First-principles data

BaVNiP2 in I-4m2 by DFT (r2SCAN) => formation enthalpy -1.04 eV/atom
CoIrGe2 in Pmn21 by DFT (PBEsol) => wavenumber of the lowest-lying optical phonon at the Brillouin zone centre (negative if imaginary) 78.19 cm⁻¹
CuPt-ordered In2SbAs in R3m by hybrid DFT (HSE06) => average volume per atom 31.8 Å^3/atom
full-Heusler Co2FeAl, -2.4% strain applied along the [001] axis by DFT (PBEsol) => magnetization M 1.23 Bohr magnetons per atom; vs expt.: unstrained Co2FeAl (L2_1 Heusler, partly disordered, Fm-3m): saturation moment per atom = 1.323 μB (SQUID magnetometry)